Calculated properties

## InAlSb₂ (R3m), (0001) biaxial strain, ε = +0.75%
DFT (LDA) results
volume: 31.6 Å³/atom

## Zr₆Cr₃IrPt₂ (Cmmm)
DFT (PBEsol) results
remark: doubtful: it relaxed to a cell whose proportions differ from the given one's by over 8%
volume: 17.0 Å³/atom

## Sb4S2Te3Se (Pm)
r2SCAN+D3(BJ) results
volume: 29.0 Å³/atom

## Y₂Pt₃PdSi₂ (P3m1)
DFT (PBEsol) results
volume: 17.7 Å³/atom

## Zn₄GaSn (Pmmm)
PET-OMat-S (machine-learned potential) results
volume: 18.2 Å³/atom

## In₂AsBi (I4̄2d)
DFT (PBEsol) results
volume: 32.7 Å³/atom

## BaMgAg (I4/mmm)
PET-MAD-S 1.6 (machine-learned potential) results
volume: 31.2 Å³/atom

## SnGe2Si5 (I-42m)
vdW-DF-C09 results
volume: 22.9 Å³/atom

## Mg2GeO4 (Fd-3m), -3% uniaxial strain along [001]
BLYP results
volume: 10.5 Å³/atom
measured: unstrained Mg2GeO4 (Fd-3m): volume 10.01 Å³/atom (diffraction)

## B₅N₃PAs (Imm2)
DFT (r2SCAN) results
volume: 8.3 Å³/atom

## Cs₂SnCl₂Br₂ (I4/mmm)
DFT (PBEsol) results
volume: 38.7 Å³/atom

## TaS₂ (tantalum disulphide) (R3̄m), (0001) biaxial strain, ε = -2.4%
r2SCAN+D3(BJ) results
volume: 19.0 Å³/atom
measured: unstrained TaS2 (Fmm2): volume 35.06 Å³/atom (diffraction)

## In₂Al₂P₃As (P4̄m2)
PBEsol+D3(BJ) results
volume: 22.8 Å³/atom

## Sn₅STe₄ (C2/m)
SevenNet-l3i5 (machine-learned potential) results
volume: 31.0 Å³/atom

## Ti₂Mo (P4/mmm)
SCAN results
volume: 16.2 Å³/atom

## Ba₂CaCdC₄O₁₂ (Pm)
mBEEF results
volume: 13.7 Å³/atom